Calculated properties

| crystal | space group | case | method | result | lab value |
|---|---|---|---|---|---|
| Sc₄Zr₂Nb₄GeC₈ | P2/m | - | revTPSS | calculated density 5.76 g/cm^3; DOS at EF 0.51 per eV per atom | - |
| V2O5 | Pnnm | - | HSE06 | calculated smallest direct gap 2.51 eV; calculated density 2.75 g/cm^3; formation energy ΔEcp relative to the most competing phases 6 meV per atom | V2O5 (Pmmn): smallest direct gap 2.3 eV (powder, diffuse reflectance), density 3358 kg/m³ |
| VReTe₂O₁₂ | P2₁ | - | HSE06 | calculated smallest direct gap 3.06 eV; calculated fundamental gap including spin–orbit effects 2.92 eV | - |
| PaFe | Cmcm | no spin | r²SCAN+rVV10 | ΔHf -0.01 eV atom⁻¹ | - |
| MgCrO₄ | P-1 | - | r2SCAN | calculated density 3.23 g/cm^3; atomisation energy per atom 5.02 eV atom⁻¹ | - |
| A15 Mo₃Ir | - | (221) slab | r2SCAN | E_vac − EF 4.33 eV | - |
| orthorhombic CaTiO₃ | Pnma | (012) slab | r2SCAN | surface energy σ 1.26 J m-2 | - |
| trirutile ZnTa₂O₆ | - | - | HSE06 | net magnetic moment μ 0.00 μ_B/atom | - |